Task: estimate the HSE06@PBE result for a free-standing 2D crystal of GST124.
Answer: calculated largest energy gap near the Fermi level 0.646 eV and calculated energy gap between occupied and unoccupied states 0.646 eV

Task: estimate the optB86b-vdW result for thiogallate-type cadmium aluminum selenide.
Answer: calculated largest energy gap near the Fermi level 2.050 eV and calculated energy gap between occupied and unoccupied states 2.050 eV
Measurements on it find a band gap of 3.08 eV (13 K, optical energy gap).

Task: estimate the GGA-PBEsol result for a neutral vacancy on the As sublattice in InAlAsP (Pmm2, #25) (supercell of 32 atoms).
Answer: calculated largest energy gap near the Fermi level 0.315 eV and calculated energy gap between occupied and unoccupied states 0.000 eV

Task: estimate the PBE0@PBE result for Se substituting for S (next to 3 Sn) in ordered Sn<sub>0.5</sub>Ge<sub>0.5</sub>S (Pmn2<sub>1</sub>, #31) (site fraction 1/16).
Answer: calculated largest energy gap near the Fermi level 1.746 eV and calculated energy gap between occupied and unoccupied states 1.746 eV

Task: estimate the r²SCAN result for a neutral O vacancy (3-fold site) in BaCaTi2O6 (Amm2) (30-atom cell) (remark: doubtful: the moment doesn't fit the electron count, so bands are partly filled on this k-mesh).
Answer: calculated largest energy gap near the Fermi level 1.796 eV and calculated energy gap between occupied and unoccupied states 0.000 eV

Task: estimate the PBE0@PBE result for ordered ZnS<sub>0.5</sub>Se<sub>0.5</sub> (R3m, #160).
Answer: calculated largest energy gap near the Fermi level 3.266 eV and calculated energy gap between occupied and unoccupied states 3.266 eV

Q: What does LAK give for In<sub>2</sub>GaAlAs<sub>4</sub> (R3m, #160)?
A: The calculated largest energy gap near the Fermi level is 0.803 eV and the calculated energy gap between occupied and unoccupied states is 0.803 eV.

Task: estimate the GGA-PBEsol result for a neutral vacancy on the O sublattice (site 2 of 2) in Sr<sub>2</sub>ZrTiO<sub>6</sub> (I4/m, #87) (supercell of 40 atoms) (remark: doubtful: the moment doesn't fit the electron count, so bands are partly filled on this k-mesh).
Answer: calculated largest energy gap near the Fermi level 2.349 eV and calculated energy gap between occupied and unoccupied states 0.000 eV